DFT results

1. MgZr3N (Pmmm, orthorhombic), (100) biaxial strain, ε = -2.4%: HSE06 hybrid DFT theoretical energy band gap 0.00 eV
2. B19 MoIr (Pmma), -2% uniaxial strain along [001]: HSE06 hybrid DFT softest optical mode frequency at q = 0 (negative if unstable) -63.67 1/cm
3. CaCu2 (Imma, orthorhombic): MACE-MPA-0 (machine-learned potential) Hill shear modulus 23.39 GPa, Young's modulus E in the Hill approximation 60.73 GPa, Voigt-Reuss-Hill Poisson ratio ν_VRH 0.298, polycrystalline longitudinal sound velocity 4.080 km s⁻¹, shear sound speed (polycrystalline) 2.187 km s⁻¹, θ_D^el 272.9 K
4. Co2AsPO8 (P-1, triclinic): r²SCAN+D3(BJ) average distance d_avg from P to the 6 nearest atoms 1.739 Å
5. MoIr2 (Cmcm): DFT (PBEsol) average DOS within approximately ±0.2 eV of the Fermi level 0.638 states/eV per atom, ħω_p (directional average) 4.726 eV, (ρλ)_avg over directions 11.03 10⁻¹⁶ Ω m²
6. Mo2N (R-3m, rhombohedral), at p = 4 GPa: DFT (PBEsol) (remark: without LO-TO splitting) highest-frequency Γ mode without LO–TO splitting 647 1/cm
7. FeIrSi2 (P4/mmm, tetragonal): MACE-MPA-0 (machine-learned potential) (remark: doubtful: it relaxed to a cell whose proportions differ from the given one's by over 8%) softest optical mode frequency at q = 0 (negative if unstable) 64.03 1/cm
8. Sr3V2O6 (I4/mmm, tetragonal): BEEF-vdW average DOS within approximately ±0.4 eV of the Fermi level 0.454 states/eV per atom, spin polarization near the Fermi level 75.46 %, maximum local spin moment 1.567 Bohr magnetons
9. Ge2Sn4Se5Te (P3m1, trigonal), (11-20) biaxial strain, ε = -0.5%: HSE12 theoretical energy band gap 0.54 eV
10. r-BN (R3m, rhombohedral), at p = 1.5 GPa: r²SCAN-L theoretical energy band gap 4.25 eV [experiment: BN (3-layer polytype, R3m) at ambient pressure: optical gap 5.95 eV (8 K, micro-photoluminescence)]
11. Rb2SbF5 (Cmcm, orthorhombic): PET-MAD-S 1.6 (machine-learned potential) cell volume per atom 18.6 A^3/atom
12. YSi2NbO8 (I-4): DFT (PBEsol) ΔE_f -2.94 eV per atom
13. CuSc3P2Te2 (P-4m2, tetragonal): DFT (PBEsol) (remark: doubtful: the cell is unstable against strain in DFT) C11 42.86 GPa, C12 151.9 GPa, C13 39.99 GPa, C33 40.67 GPa, C44 -12.33 GPa
14. Y2SiMoO8 (I-4, tetragonal), (001) biaxial strain, ε = +1.2%: r²SCAN+D3(BJ)-ATM cell volume per atom 11.7 A^3/atom
15. Sr2AgAuCu2Si4 (C222, orthorhombic): r2SCAN meta-GGA bulk elastic modulus 90 GPa
16. Rh3PtGa2 (P2/m): HSE06 hybrid DFT bulk elastic modulus 231 GPa